{"formula": "SrLaMgNbO6", "sg": "Pc", "xc": "r2SCAN", "D_calc [g cm⁻³]": 5.75, "energy above the convex hull of competing phases [meV atom⁻¹]": -8, "cohesive energy per atom [eV/atom]": 6.42}
{"formula": "NdCd6", "sg": "P4/mmm", "xc": "the free ion's multiplets", "effective magnetic moment of the free f ion at 300 K [μB]": 3.7}
{"formula": "K2Cr3Te6", "sg": "C2/m", "xc": "PBEsol", "lowest principal resistivity ρ_min at 300 K (phonon scattering only) [μΩ cm]": 48.09}
{"formula": "NbSiAs", "sg": "P4/nmm", "xc": "r2SCAN", "lowest principal resistivity ρ_min at 300 K (phonon scattering only) [μΩ cm]": 37.25}
{"formula": "Mg2TiIn4", "sg": "Cmmm", "xc": "linear response in PBEsol", "λe-ph": 0.56}
{"formula": "Fe8Ni", "sg": "I4/mmm", "case": "(301) surface", "xc": "r2SCAN", "E_vac − EF [eV]": 4.85}
{"formula": "HfSBr", "sg": "Pmmn", "xc": "rev-vdW-DF2", "D_calc [g cm⁻³]": 6.86, "energy above the convex hull of competing phases [meV atom⁻¹]": 16, "D(EF) [per eV per atom]": 0.35}
{"formula": "Au4Mo5O17", "sg": "P-1", "case": "NM calculation", "xc": "HSE06", "computed minimum direct energy gap [eV]": 2.33, "D_calc [g cm⁻³]": 5.95}
{"formula": "Y4AuGa12", "sg": "Im-3m", "xc": "r2SCAN", "ratio of the second-largest to the largest principal plasma energy": 1, "total solar absorptance of a smooth, flat surface [%]": 31, "luminous transmittance in daylight (200 nm film) [%]": 0.00, "−ε1/ε2 at 555 nm": 0.40, "555 nm reflectivity [%]": 67, "difference in reflectivity between polarization directions at a wavelength of 555 nm [points]": 0}
{"formula": "scandium niobate (ScNbO4)", "sg": "Cmmm", "observed": "ScNbO4 (monoclinic wolframite-type, P2/c): band gap = 4.8 eV (powder, UV-vis diffuse reflectance)", "xc": "HSE06", "computed minimum direct energy gap [eV]": 3.73}
{"formula": "molybdenum sulfide selenide (MoSeS)", "sg": "P-3m1", "xc": "r2SCAN+rVV10", "D_calc [g cm⁻³]": 5.87, "energy above the convex hull of competing phases [meV atom⁻¹]": 16, "cohesive energy per atom [eV/atom]": 4.78}
{"formula": "Sr4Cu2O7", "sg": "P21/c", "xc": "r2SCAN+U", "net magnetization [μB/atom]": 0.00}
{"formula": "Zr2Be2Tl", "sg": "P4/mbm", "xc": "r2SCAN", "formation energy per atom [eV/atom]": -0.23}
{"formula": "ludwigite-type Cu2FeO2(BO3)", "xc": "r2SCAN+U with the gap of HSE06, with independent particles", "thin-film extinction coefficient (k) at λ = 248 nm": 0.74, "thin-film refractive index (n) at λ = 248 nm": 2.43}
{"formula": "Sr(SH)I", "sg": "P63mc", "xc": "r2SCAN+rVV10", "V/N [A^3/atom]": 29.3}
{"formula": "PbCu2CdTe2S2", "sg": "C2", "xc": "Meep, on r2SCAN+rVV10", "WGP extinction ratio at 365 nm [dB]": 16.5, "WGP transmittance at 365 nm [%]": 72}
{"formula": "K2AuBi", "sg": "Cmcm", "xc": "r2SCAN+rVV10", "D_calc [g cm⁻³]": 5.87, "energy above the convex hull of competing phases [meV atom⁻¹]": -23, "cohesive energy per atom [eV/atom]": 2.54}
{"formula": "BaMgCoN2", "sg": "C2/m", "xc": "HSE06", "computed minimum direct energy gap [eV]": 1.72}
{"formula": "Sc2TeS", "sg": "R3m", "xc": "r2SCAN", "bandwidth of hyperbolic dispersion [eV]": 0.00, "chroma C*": 11, "lightness index L*": 67, "a* (+ red, − green)": 6, "b*": 8, "total solar absorptance of a smooth, flat surface [%]": 53}
{"formula": "Cu5Mn7O16", "sg": "C2/m", "xc": "r2SCAN+U", "V/N [A^3/atom]": 10.5}
{"formula": "MgCd2ZnTe4", "sg": "I-4", "xc": "Meep, on r2SCAN with the gap of HSE06", "efficiency η of a metalens zone (λ = 633 nm) [%]": 78.9}
{"formula": "24R-silicon carbide", "observed": "SiC (4H, P63mc): thermal conductivity = 471 W/(m K) (single crystal, in the basal plane, 300 K, semi-insulating), thermal conductivity = 345 W/(m K) (single crystal, along c, 300 K, semi-insulating)", "xc": "r2SCAN", "lattice thermal conductivity κa at 300 K from r2SCAN BTE calculations [W m⁻¹ K⁻¹]": 412.28, "lattice thermal conductivity along the b axis at 300 K (BTE, r2SCAN) [W m⁻¹ K⁻¹]": 412.28, "c-axis lattice thermal conductivity at 300 K from the Boltzmann transport equation with r2SCAN [W m⁻¹ K⁻¹]": 307.12, "Λ50 at 300 K (phonon BTE, r2SCAN) [nm]": 621.0, "isotopically pure average lattice thermal conductivity at 300 K (r2SCAN, BTE) [W m⁻¹ K⁻¹]": 424.15, "Γ_4ph/Γ_total of heat-carrying phonons at 300 K (r2SCAN, BTE) [%]": 1.0}
{"formula": "PbSc2Se4", "sg": "Pnma", "xc": "r2SCAN+rVV10", "formation energy per atom [eV/atom]": -1.59}
{"formula": "spinel ZnCo2S4", "xc": "r2SCAN+rVV10", "shear elastic modulus [GPa]": 63, "elastic modulus [GPa]": 161}